[r2SCAN+rVV10] tetragonal CaPbMo2O8 in I-4: mean atomic volume = 14 A^3/atom
[PET-OMat-S (machine-learned potential)] wolframite-type NiMoO4 in P2/c, +1.2% uniaxial strain along [100] (remark: not the ground state; without LO-TO splitting): highest phonon wavenumber at q = 0 (without LO–TO splitting) = 799 cm⁻¹; vs experiment: unstrained NiMoO4 (P2/c): highest zone-centre phonon 852 cm⁻¹ (polycrystal, 295 K, Raman spectroscopy)
[LDA] 1T-SnS2, +2.4% uniaxial strain parallel to [11-20]: theoretical Eg (direct) = 1.459 eV; vs experiment: unstrained SnS2 (P-3m1): smallest direct gap 2.88 eV (optical measurement)
[r²SCAN] monoclinic Hg3STeSe in P2_1: average distance from Se to its 4 nearest neighbors = 2.688 angstrom, average distance from Te to its 4 nearest neighbors = 2.832 angstrom
[r²SCAN] tetragonal Ag2AuTlTiS4 in P-42m: mean atomic volume = 26 A^3/atom
[Stillinger-Weber (force field)] trigonal Hg5ZnS2Te4 in P3m1 (remark: without LO-TO splitting): highest phonon wavenumber at q = 0 (without LO–TO splitting) = 388 cm⁻¹
[PET-OMat-S (machine-learned potential)] BaMg2Au2 in I4/mmm: enthalpy of formation = -0.6 eV/atom
[PBEsol] monoclinic SrTa2S5O in Cm (remark: doubtful): average ε∞ = 8.633, polarization-averaged long-wavelength refractive index = 2.938
[PET-OMat-S+D3(BJ) (machine-learned potential)] monoclinic HfS3 in P2_1/m, +4.5% uniaxial strain parallel to [010]: strain energy = 16.66 meV/atom, uniaxial stress (tension positive) = 5.858 GPa
[PBEsol] B2 CoGa in Pm-3m, pressurized to 6 GPa: theoretical VBM–CBM gap = 0.0 eV
[BLYP] orthorhombic MgSeO4 in Pmn2_1: harmonic mean of the directional hole effective masses = 2.461 m0
[r2SCAN+D4] cubic C in Fd-3m, -1.2% uniaxial strain parallel to [111]: theoretical Eg (direct) = 5.795 eV; vs experiment: unstrained C (diamond, Fd-3m): smallest direct gap 7.4 eV (single crystal, 300 K, type IIa, optical)